Computed values

| formula | space group | system | theory | remark | result | experiment |
|---|---|---|---|---|---|---|
| orthorhombic titanium monosilicide(010) surface | Cmmm, no. 65 | t_film = 10.2 Å | LDA | - | surface energy per unit area 1.49 J m⁻² | - |
| Bi2Sb2SeTe5 | Cm | - | HSE06@PBE | doubtful: the step to a band edge, which was taken from another method's bands, may not hold here | calculated E_gap 0.00 eV | - |
| monoclinic FeCo2Ni5 | Pm, no. 6 | - | MACE-MPA-0 (machine-learned potential) | - | K0 201 GPa | - |
| Bi2Sb6SeS5Te6 | Pm | - | MACE-MPA-0+D3(BJ) (machine-learned potential) | - | enthalpy of formation -0.26 eV atom⁻¹ | - |
| CuAl3 | C2/m | (010) surface, 5.6 Å film | PBEsol | doubtful | DOS within ~0.2 eV of EF 0.401 states/eV per atom | - |
| tetragonal Zr2GeSiO8 | I-4, no. 82 | neutral Zr vacancy defect (v_Zr) (site 2 of 2), 24 atoms per supercell | WC | - | net spin magnetisation per cell 4 μ_B; largest atomic spin magnetic moment 0.727 μ_B | - |
| rhombohedral perovskite lanthanum aluminate | - | - | LDA | - | calculated E_gap 3.94 eV | band gap = 5.6 eV (single crystal, optical measurement) |
| tetragonal ordered Zr0.5Ti0.5O2(100) surface | I-4m2, no. 119 | t_film = 3.9 Å | PBEsol | - | conduction band minimum below the vacuum level 3.56 eV | - |
| tetragonal RbZrFeAs2(100) surface | I-4m2, no. 119 | t_film = 4.2 Å | PBEsol | - | magnetic moment 0.60 Bohr magnetons per atom | - |
| GeSb2Se2Te2 | R3m | - | r²SCAN+rVV10 | - | calculated widest band gap in the vicinity of the Fermi level 0.382 eV; calculated HOMO-LUMO gap 0.382 eV | - |
| rhombohedral yttrium monochloride | R-3m, no. 166 | 2D sheet, 2-layer | PBE+D3(BJ) | - | DOS at the Fermi level 2.061 states/eV per atom | - |
| monoclinic InGaAl4N6 | Cm, no. 8 | - | MACE-MPA-0 (machine-learned potential) | - | K0 172 GPa | - |
| ZrSnS4 | P2/m | sheet, 2 layers | PBE+D3(BJ) | - | ionization potential 6.56 eV | - |
| hexagonal diamond Sn | P63/mmc | As substituting for Sn, 1 in 36 | PBEsol | - | substitution energy E_sub 0.46 eV | - |
| Mg2SSe | P-4m2 | As substituting for Se, 1 in 8 | PBEsol | - | net spin magnetisation per cell 0.998 μ_B; largest atomic spin magnetic moment 0.288 μ_B | - |
| Ga3Al5As8 | P3m1 | Zn substituting for Ga (site 2 of 3), 1 in 9 | MS2 | doubtful | calculated widest band gap in the vicinity of the Fermi level 1.060 eV | - |